Calculated properties

In the lab, Pt (Fm-3m) at ambient pressure shows a volume of 15.09 Å³/atom (diffraction). Calculations on Pt [Fm3̄m] (at 16 GPa) with MEAM (force field) yield a V/N of 14 Å³ per atom.
Calculations on Cd3ZnSSe3 [Pm] (+1.6% biaxial strain in the (001) plane) with PW91 yield a computed bandgap energy of 0.5 eV.
Calculations on RuGe [Pm-3m] (-2.4% uniaxial strain along [001]) with DFT (PBEsol) (remark: without LO-TO splitting) yield a maximum zone-center phonon frequency (no LO-TO splitting) of 178 cm⁻¹.
Experimentally, CuZn (Pm-3m) has a = 2.959 Å (quoted from ICSD) and a density of 8.32 g/cm³ (zhanghengite, calculated from X-ray cell). With DFT (PBEsol), we obtain for B2 CuZn an a-axis length of 2.914 Å, a density of 8.648 g/cm^3 and a mean nearest-neighbour (NN) spacing of 2.524 Å.